At the r²SCAN level, Li2AlGaI8 (C2) (+1.5% uniaxial strain along [001]) shows a distance from lithium to the furthest atom in its first coordination sphere of 2.797 angstrom and an average transverse strain of -0.347 %.

According to r²SCAN+rVV10, Br1 I1 S2 Y2 (Pmm2, orthorhombic) (remark: doubtful) has an orientationally averaged effective hole mass (harmonic average) of 0.615 mₑ.

At the HSE06 level, Bi1 Hg4 P2 Rb1 (R-3m, rhombohedral) shows a V/N of 29 Å^3/atom.

At the HSE06 level, hexagonal LiO (P63/mmc) (-1.5% uniaxial strain along [11-20]) shows a calculated lowest direct bandgap of 4.178 eV. Experiment gives unstrained LiO (P63/mmc) an optical gap of 3.0 eV (powder, 295 K, UV/Vis diffuse reflectance).

According to PET-OMat-S (machine-learned potential), Fe1 Hg1 Zr2 (P4/mmm, tetragonal) has a polycrystalline shear modulus in the Voigt-Reuss-Hill approximation of 22.41 GPa, a modulus of elasticity (Hill average) of 62.62 GPa, a C11 of 148.9 GPa, a C12 of 76.60 GPa, a C13 of 81.50 GPa and a C33 of 136.2 GPa.

At the AM05 level, La1 Si2 (P6/mmm, hexagonal) (remark: doubtful: it includes the strain energy of another functional's geometry) shows a formation energy from the elements of -0.7 eV/atom. Measurements on La1 Si2 (I41/amd) find a formation enthalpy of -44.4 kcal/mol (298 K).

According to r²SCAN+rVV10, Rb3Bi3Te2SSe3 (Cm) has a formation energy from the elements of -0.8 eV/atom.

At the PET-OMat-S (machine-learned potential) level, Hg2 Se1 Te1 (P-4m2, tetragonal) shows a mixing enthalpy with respect to F-43m HgTe and F-43m HgSe of 7.059 meV per atom.